## NaAg2 [Fd-3m, cubic]
r2SCAN results
remark: metallic, and in good metals electrons carry most of the heat
electron thermal conductivity ke at room temperature (WF law): 120 W/m-K
bulk-to-shear modulus ratio: 2.43
longitudinal speed of sound: 3.63 km s⁻¹
S-wave velocity VS: 1.87 km s⁻¹
average sound speed v_avg: 2.10 km s⁻¹
Debye temperature θD: 227 K
minimum lattice contribution to the thermal conductivity: 0.54 W/m-K
lab value: Debye temperature = 233 K (polycrystal, calorimetric, low-temperature heat capacity)

## Co5MnS8 [F-43m, cubic]
r2SCAN results
Curie transition temperature: 277 K
magnetic transition temperature (MFA): 342 K
Curie–Weiss temperature: -164 K
magnon bandwidth: 52 meV
spin-wave stiffness: 1000 meV Å²
exchange stiffness constant: 3.7 pJ/m

## SrCa5Bi6 [P2/m, monoclinic]
r2SCAN+rVV10 results
Re εr at 633 nm wavelength: -1.5
imaginary part of the dielectric constant at a wavelength of 633 nm: 9.0

## NaAs2S3 [Cm, monoclinic]
HSE06 results
computed Eg: 2.52 eV

## Cr8Ir [I4/mmm, tetragonal]
r2SCAN results
average Bader volume of Cr: 12.3 Å^3
average Bader volume of Ir: 20.1 Å^3

## Ca2Ni4InAs3 [P-4m2, tetragonal]
r2SCAN results
average Bader volume of Ca: 13.2 Å^3
average Bader volume of Ni: 14.7 Å^3
average Bader volume of In: 19.1 Å^3
average Bader volume of As: 21.2 Å^3

## Sr2AlO4 [I4/mmm, tetragonal]
HSE06 results
computed Eg: 0.00 eV

## Ac2HgOsO8 [C2/m, monoclinic]
r2SCAN results
b-axis hole mass mh,b: 2.4 m_e
hole effective mass at 16 degrees from the crystallographic a direction: 4.2 m_e
effective hole mass along a direction tilted 16° from the normal to the a–b plane: 9.3 m_e

## NaLiCuBr3 [P2_1/m, monoclinic]
HSE06 results
computed min. direct gap: 3.35 eV
computed band gap including spin-orbit coupling: 3.34 eV

## Mg2Ru2Sn [P4/mbm, tetragonal], recoil-free γ-ray resonance absorption by tin-119
r2SCAN results
Sn isomer shift relative to CaSnO3 or SnO2: 1.72 mm/s
quadrupole splitting ΔEQ of Sn: -2.73 mm/s
tin electric field gradient (Vzz): 32.9 ×10²¹ V/m²
ηQ(Sn): 0.00

## Ca2C [P4/mmm, tetragonal]
r2SCAN results
modulus of rigidity: 18.7 GPa
E: 46.1 GPa
lateral contraction ratio ν: 0.23
ρ: 1.80 g/cc
hydrostatic bulk modulus: 28.7 GPa
elastic anisotropy (universal index): 0.61

## AsSeBr [P2_1/m, monoclinic]
r2SCAN+rVV10 results
electron effective mass along b: 0.24 m_e
effective electron mass m*e (∥ [10−1]): 0.43 m_e
electron effective mass me* at 2° to [101]: 2.1 m_e

## ZrRhCuGa [F-43m, cubic]
r2SCAN results
unscreened plasma energy of the conduction electrons: 4.17 eV
lowest-energy plasmon: 15.41 eV
solar absorptance of an opaque sample: 48 %
VLT (10 nm film): 30 %
mean ε2 over 800–2500 nm (interband only, no Drude term): 21

## KNpH2F8 [P-1, triclinic]
r2SCAN+rVV10 results
dNN(H–F): 0.96 angstrom
dNN(Np–F): 2.04 angstrom
dNN(K–F): 2.65 angstrom

## RbSiAsS4 [P2_1/m, monoclinic]
r2SCAN+rVV10 results
electron effective mass for density of states calculations: 1.2 m_e
conduction band effective density of states Nc at room temperature: 3.3e+19 per cm³
energy separation to the next conduction band: 0.29 eV
hole effective mass mh*: 2.5 m_e
valence-band density-of-states effective mass: 4.0 m_e
effective density of states for holes at room temperature: 2e+20 per cm³

## Zr3AgO [Cmcm, orthorhombic]
r2SCAN results
K0: 143 GPa